Task: estimate the vdW-DF2 result for barium manganese germanide (BaMn2Ge2) (No. 139) (ferromagnetic (110) sheets with alternating magnetization).
Answer: magnetization M 0.02 Bohr magnetons per atom

Q: What does PBEsol give for AuNiIn2 intermetallic (No. 156)?
A: The E_form is 0.09 eV/atom.

Q: What does r2SCAN give for barium uranium zinc oxide (Ba2UZnO6) (No. 225) (+4.5% (001) biaxial strain) (remark: without LO-TO splitting)?
A: The highest-frequency Γ mode without LO–TO splitting is 737 cm-1.
Measurements on unstrained Ba2UZnO6 (Fm-3m) find a highest zone-centre phonon of 762 cm⁻¹ (powder, Raman).

Task: estimate the r2SCAN+rVV10 result for GaBN2 (No. 39).
Answer: electron band mass 0.51 m₀